{"formula": "ordered Rb0.75K0.25I", "sg": "Cmmm, no. 65", "xc": "r2SCAN meta-GGA", "softest optical mode frequency at q = 0 (negative if unstable) [1/cm]": 25.86, "⟨ε∞⟩": 2.663, "n_avg (long-wavelength limit, mean over directions)": 1.632}
{"formula": "TaV2", "sg": "P-3m1, no. 164", "measured": "TaV2 (C-15, Fd-3m): band gap = 0 eV (a metal, no gap)", "xc": "r2SCAN meta-GGA", "calculated electronic band gap [eV]": 0.00}
{"formula": "Cu2TlCsBr4", "sg": "I222, no. 23", "xc": "DFT (PBEsol)", "S-wave velocity of the polycrystalline material [km/s]": 0.698, "ΘD (elastic) [K]": 72.97}
{"formula": "HfTaCu", "sg": "P4/mmm", "xc": "r2SCAN meta-GGA", "ρλ product along [001] [10⁻¹⁶ Ω m²]": 14.79}
{"formula": "Hg5Mg2Se2Te5", "sg": "R3m, no. 160", "xc": "DFT (PBEsol)", "average volume per atom [Å³ per atom]": 32.2}
{"formula": "monoclinic tungsten trioxide", "sg": "P2_1/c, no. 14", "case": "ε = -3% along [100], all other strain components zero", "xc": "PET-OMat-S (machine-learned potential)", "softest optical mode frequency at q = 0 (negative if unstable) [1/cm]": 34.48}
{"formula": "BeLiN", "sg": "P6_3/mmc, no. 194", "measured": "BeLiN (P21/c): volume = 8.58 Å³/atom (diffraction)", "xc": "PET-OMat-S (machine-learned potential)", "average volume per atom [Å³ per atom]": 7.8}
{"formula": "Li3NbS3Te", "sg": "R3m", "case": "+1% biaxial strain in the (0001) plane", "xc": "DFT (PBEsol)", "calculated direct band gap [eV]": 2.508}
{"formula": "BeCdSeTe", "sg": "Pmm2, no. 25", "xc": "r2SCAN meta-GGA", "remark": "without LO-TO splitting", "maximum zone-center phonon frequency (no LO-TO splitting) [1/cm]": 458}
{"formula": "Au3FrS2", "sg": "P-3m1, no. 164", "xc": "LDA+SOC", "average volume per atom [Å³ per atom]": 26.7}
{"formula": "Sr2GeTe2F2", "sg": "P-4m2, no. 115", "xc": "LC-ωPBE", "average volume per atom [Å³ per atom]": 25.9}
{"formula": "CdAlCl4", "sg": "P-1", "xc": "SevenNet-l3i5+D3(BJ) (machine-learned potential)", "ΔEf [eV atom⁻¹]": -1.39}